Simulation summary

Crystal	Symmetry	Case	Functional	Remark	Result	measured
Ga$_6$PAs$_5$	P3m1, No. 156	-	GGA-PBEsol	-	calculated lowest direct band-gap energy E$_{dir}$ 0.567 eV	-
AuBr	P42/ncm	-	PBE+D3(BJ)	-	cell volume per atom 27 Å³ per atom	volume = 28.02 Å³/atom (diffraction)
VPt2Se4Te2	C2/m	-	DFT-LDA	-	cell volume per atom 22 Å³ per atom	-
ordered Ba$_{0.5}$Ca$_{0.5}$TiO$_3$	Amm2, No. 38	-0.5% isotropic strain within the (001) plane	GGA-PBE	-	cell volume per atom 13 Å³ per atom	-
Heusler Co$_2$ZnGe	-	in the unit cell of FeCo$_2$Ge	GGA-PBEsol	-	N(E) within ~0.2 eV of E$_F$ 0.656 states/eV per atom; Fermi-surface average of v$_F$ 2.570 10⁵ m/s; maximum site-projected spin moment 0.000 μB	-
TaW2N3	R32	on the lattice of TaNb2N3	r²SCAN	-	⟨d$_{NN}$⟩ 2.227 Å; avg. NN distance at the W site (6 neighbors) 2.231 Å	-
Ti2WAl9	P4/mmm	-2.4% uniaxial strain along [001]	EAM (force field)	-	cell volume per atom 17 Å³ per atom	-
AuAg$_2$Br$_3$	P$\bar{3}$m1, No. 164	-	r2SCAN+D3(BJ)-ATM	doubtful: it includes the strain energy of another functional's geometry	enthalpy of formation -0.4 eV atom⁻¹	-
Mn$_6$Li$_2$NaO$_{12}$	P$\bar{3}$, No. 147	-	PBE+U	-	maximum site-projected spin moment 3.680 μB	-
V$_2$ZnO$_6$	C2, No. 5	+2.25% isotropic strain within the (001) plane	GGA-PBE	doubtful: the k-points may have missed a band edge, or a crossing of bands	average electron effective mass 4.27 m₀	-
rock-salt TiN	Fm-3m	-	GGA-PBE	-	C$_{44}$ 164.5 GPa	C44 = 163 GPa (cubic)
SnNbS$_3$Se	P3m1, No. 156	-	DFT-LDA	-	cell volume per atom 20 Å³ per atom	-
Cd3Hg2S2Te3	Cm	-1.5% biaxial strain in the (001) plane	DFT-LDA	-	calculated bandgap 0.0 eV	-
IrTe2	P-3m1	+2.25% uniaxial strain along [11-20]	PBE+D3(BJ)	-	avg. transverse strain ε$_T$ -0.840 %	-
ordered MoS$_{0.25}$Se$_{0.25}$Te$_{1.5}$	Pm, No. 6	+1% [010] uniaxial strain, lateral dimensions fixed	HSE06@PBE	-	calculated bandgap 0.8 eV	-
InAuTe$_2$	R$\bar{3}$m, No. 166	-	r2SCAN+SOC	-	N(E) within ~0.2 eV of E$_F$ 0.521 states/eV per atom; Fermi-surface average of v$_F$ 7.132 10⁵ m/s	-